With HSE, we obtain for Cl substituting for F in NaInTiF6 in P312 (1 in 18) a theoretical widest gap in the density of states around E_F of 3.538 eV and a theoretical ε(lowest unoccupied) − ε(highest occupied) of 3.538 eV.

With r²SCAN, we obtain for Ta3Nb3S8 in Pm, #6 a mass per unit volume of 6.618 g/cm^3, a nearest-neighbor distance averaged over all atoms of 2.476 Å, a lattice constant a of 9.628 Å, a b lattice parameter of 3.369 Å, a unit-cell parameter c of 9.629 Å and a cell angle beta (conventional cell) of 120.0 °.

With HSE, we obtain for Sn substituting for Si (site 5 of 5) in CaSi2O5 in P-1 (1 in 8) a theoretical widest gap in the density of states around E_F of 5.585 eV and a theoretical ε(lowest unoccupied) − ε(highest occupied) of 5.585 eV.

With PET-OMat-S (machine-learned potential), we obtain for the (010) surface of LaY2RhPd2Sn3 in Amm2 (19.4 Å film) a specific surface energy of 1.1 J/m2.

With r²SCAN, we obtain for the (010) surface of Bi2InS4Cl in C2/m (7.8 Å film) an E_vac − E_VBM of 6.5 eV.

Calculations on CdSnBi2 in I-42d, #122 with GGA-PBEsol (remark: without LO-TO splitting) yield a highest optical phonon frequency at Γ of 148 cm⁻¹.

Calculations on Y2Ir3Zn in R-3m, #166 with r²SCAN yield a DOS within ~0.4 eV of E_F of 0.668 states/eV per atom.

Calculations on a carbon atom occupying a boron lattice site (C_B) (site 2 of 2) in TaNb2AlB8 in P6/mmm, #191 (sublattice concentration 1/32) with r2SCAN+SOC yield a substitutional energy of 1.9 eV.

With HSE, we obtain for Zr3NbBi in C2/m, #12 a DOS within ~0.2 eV of E_F of 0.526 states/eV per atom.

With HSE, we obtain for the (010) surface of BaSrCdPBi in Cmc21 (17.0 Å film) a specific surface energy of 0.8 J/m2.

Calculations on Pd7SeTe8 in C2/m, #12 (intermediate pair configuration) with r²SCAN (remark: doubtful: the cell, or its vacuum, may be too small for this result) yield a pair interaction energy (negative = attractive) of -0.359 eV.

Calculations on a cadmium atom occupying a sodium lattice site (Cd_Na) (site 2 of 2) in Na3LiI4 in Cmmm, #65 (sublattice concentration 1/12) with r2SCAN+rVV10 yield a total magnetic moment per cell of 1 Bohr magnetons and a largest atomic spin magnetic moment of 0.496 Bohr magnetons.

Calculations on a neutral cobalt vacancy defect (Vac_Co) (next to 4 Co, 3 Ni and 4 Pd) in Co5Pd4Ni3 in Cm, #8 (36-atom simulation cell) with r²SCAN yield a DOS within ~0.4 eV of E_F of 0.943 states/eV per atom, a spin polarization near the Fermi level of -72.06 %, a total magnetic moment per cell of 37.38 Bohr magnetons and a largest atomic spin magnetic moment of 2.089 Bohr magnetons.

Calculations on W substituting for Zr (site 1 of 2) in Hf2Zr2NbN5 in C2 (1 in 6) with r²SCAN yield a DOS within ~0.4 eV of E_F of 0.306 states/eV per atom.

Calculations on CsBrF2 in P63/mmc, #194 with HSE yield a cell volume per atom of 32 Å^3/atom.

Calculations on the (110) face of NbWMo2 in F-43m, #216 (4.5 Å thin film) with GGA-PBEsol yield a work function φ of 4.5 eV.

With mTASK, we obtain for a barium atom occupying a strontium lattice site (Ba_Sr) (18-fold site) in Sr5InAl8 in R-3m, #166 (sublattice concentration 1/20) a DOS within ~0.4 eV of E_F of 0.342 states/eV per atom.

With r²SCAN, we obtain for Ge substituting for Ga in In3Ga2AlAs6 in Pmm2 (1 in 4) (remark: doubtful) a substitutional energy of 1.4 eV.

Calculations on Co2FeSi in Fm-3m with GGA-PBEsol yield a lattice constant a of 5.566 Å. As measured, it has a = 5.64 Å (L2_1 Heusler, powder X-ray diffraction).

Calculations on SnGe4S4Te in R3m, #160 with TM (remark: doubtful: it includes the strain energy of another functional's geometry) yield an E_f of -0.2 eV per atom.

With WC, we obtain for the (101) face of alpha-cristobalite silica (4.1 Å thin film) an E_vac − E_VBM of 8.2 eV. When SiO2 (amorphous) is measured, the ionisation energy is 9.4 eV.

With BEEF-vdW, we obtain for the (001) face of Ir2NiO6 in P42/mnm, #136 (9.2 Å thin film) (remark: doubtful) a work function φ of 5.4 eV.

With HSE, we obtain for an iridium atom occupying a rhodium lattice site (Ir_Rh) in Mg3Rh3In in R-3m, #166 (sublattice concentration 1/12) a DOS within ~0.4 eV of E_F of 0.220 states/eV per atom.

Calculations on the (110) face of Fe3Pt2Ni in P4/mmm, #123 (5.6 Å thin film) with HISS yield a work function φ of 4.7 eV.

Calculations on the (110) surface of CrIrAl2 in Fm-3m (6.4 Å film) with PET-OMat-S (machine-learned potential) yield a specific surface energy of 1.6 J/m2.

Calculations on a sheet of BaPb2C2O6F2 in R-3m (1 layer) with GGA-PBEsol yield an E_vac − E_CBM of 1.3 eV.

Calculations on ScIr2In in Fm-3m, #225 with TM yield a DOS within ~0.4 eV of E_F of 0.320 states/eV per atom.

With B1WC, we obtain for Ge3Bi12SiTe20 in P31m, #157 a theoretical widest gap in the density of states around E_F of 0.454 eV and a theoretical ε(lowest unoccupied) − ε(highest occupied) of 0.000 eV.

Calculations on MgLaPdSi2 in I-4m2, #119 with PET-MAD-S 1.6 (machine-learned potential) yield an E_f of -0.8 eV per atom.

With HSE, we obtain for a neutral fluorine vacancy defect (Vac_F) (next to 1 Cs and 5 Rb) in CsRb4F5 in C2/m, #12 (30-atom simulation cell) an average outward breathing displacement of the defect's nearest neighbours of 0.112 Å and a largest displacement of a host atom of 0.123 Å.

With AM05, we obtain for the (100) face of Al2MnWO8 in Cmmm, #65 (9.3 Å thin film) a net spin moment of 0.2 μ_B/atom.

Calculations on CaSnO3 in R-3 with LDA yield a theoretical widest gap in the density of states around E_F of 3.132 eV and a theoretical ε(lowest unoccupied) − ε(highest occupied) of 3.132 eV. Experimentally, it has a band gap of 4.4 eV (powder, optical absorption).